Simulation summary

* TaVCN in Cm: DFT-r2SCAN mean density of states in a window of roughly ±0.4 eV centred on E_F 0.588 states/eV per atom, TaVN2–TaVC2 mixing energy (Pmm2 endmembers as reference) 7.583 meV/atom
* BaSn3 in P63/mmc: PET-OMAD-S (machine-learned potential) V/N 30.6 A^3/atom; vs measured: volume = 30.93 Å³/atom (120 K, diffraction)
* CoNiSi4 in R-3m: rev-vdW-DF2 mean density of states in a window of roughly ±0.2 eV centred on E_F 0.179 states/eV per atom
* Cu3N in Pm-3m, neutral interstitial F, 32-atom simulation cell, Cu-rich chemical potentials: DFT-r2SCAN formation energy E_f -2.38 eV
* Pb3Si5 in R3m: r2SCAN+rVV10 mean density of states in a window of roughly ±0.2 eV centred on E_F 0.077 states/eV per atom
* Ag3In2BiO6 in C2/m, Ti-for-In substitution, on 1 of 6 sublattice sites: DFT-PBEsol substitution energy E_sub -3.10 eV
* In2PSb in R3m: MACE-MPA-0 (machine-learned potential) V/N 31.2 A^3/atom
* SiGe3H, 2D sheet, outermost H replaced by F: DFT-PBEsol average nearest-neighbor distance 2.146 angstrom, vertical height h between the lowest and highest atoms 13.99 angstrom, distance from a substituted site to the nearest host atom in the film 1.758 angstrom
* In2Ga2SeS3, 2D sheet: PET-OMAD-S (machine-learned potential) ΔE_mix vs. isostructural 2D InGaS2 and 2D InGaSe2 9.560 meV/atom
* BaPtSi3 in I4mm, (100) slab, film 6.6 angstroms in thickness: AM05 computed E_gap 0.00 eV; vs measured: bulk BaPtSi3 (I4mm): band gap = 0 eV (a metal, no gap)
* Ta3NbC4 in C2/m, (010) slab, film 4.7 angstroms in thickness: DFT-PBEsol work function Φ 4.22 eV
* rutile TiO2, neutral interstitial H, 24-atom simulation cell, O-rich chemical potentials: MACE-MPA-0+D3(BJ) (machine-learned potential) formation energy E_f -0.32 eV
* Sr2H2BrCl in P4mm: DFT-PBE directional harmonic mean hole mass ⟨1/m_h*⟩⁻¹ 0.864 m₀, ω_max(Γ) of the simulation cell 962.1 cm^-1, SrHBr–SrHCl mixing energy (P4/nmm endmembers as reference) 4.899 meV/atom
* Ba3ZrTi2O9 in Amm2, neutral Ba vacancy (site 1 of 2), 30-atom supercell: DFT (LDA) (remark: doubtful: the moment doesn't fit the electron count, so bands are partly filled on this k-mesh) computed largest eigenvalue gap in the neighborhood of the Fermi level 2.529 eV, computed HOMO-LUMO gap 0.000 eV
* ZrPtSi2 in Pmma, neutral Zr-on-Pt antisite defect, 32-atom supercell, elemental reference states: DFT-r2SCAN (remark: doubtful: it includes the strain energy of another functional's geometry) formation energy E_f 1.35 eV
* InAlN2 in I-42d, neutral interstitial Cu, 32-atom supercell: DFT-PBEsol maximum atomic displacement in the host lattice 0.241 angstrom